How well do first-principles methods describe TlC3H2S (P-1)?

Volume
- calculated, DFT-r2SCAN: 14.83 Å³/atom
- expt.: 14.46 Å³/atom (298 K, diffraction)